Simulation summary

r2SCAN predicts that Li18Cd11Sn9SbHS39 (P1) has a density of 3.47 g/cm³. r2SCAN+rVV10 gives SnCd12Hg5Se6S12 (Cm) a formation energy of -0.6 eV per atom. r2SCAN+U gives V2AlCa2O9 (P21/m) a shear modulus of 37 GPa and a Young's modulus of 96 GPa. HSE06 predicts that Ta2Cs4S11 (Pca21) has a calculated least direct gap of 2.66 eV. r2SCAN, with a whole hole gives Au3K2Si4O8 (P6/mmm) (element: O, hole: whole) a first inflection of the O K edge with a whole hole of 535.1 eV, a first peak of the O K edge with a whole hole of 538.9 eV, a cross-section at the first peak of the O K edge with a whole hole of 1.790 Mb and a tallest peak of the O K edge with a whole hole of 538.9 eV. In experiments on MoN (P63mc), the bulk modulus is 360 GPa (polycrystal, ultrasonic velocities). r2SCAN gives MoN (Pnma) a bulk modulus of 350 GPa. r2SCAN+U gives Fe2Si4O11 (P-1) a density of 2.80 g/cm³ and an energy above competing phases of 66 meV/atom. r2SCAN predicts that K2AlF5 (P4/mmm) has a hole self-trapping energy of 1.73 eV and a depth of the self-trapped hole's level of 4.33 eV.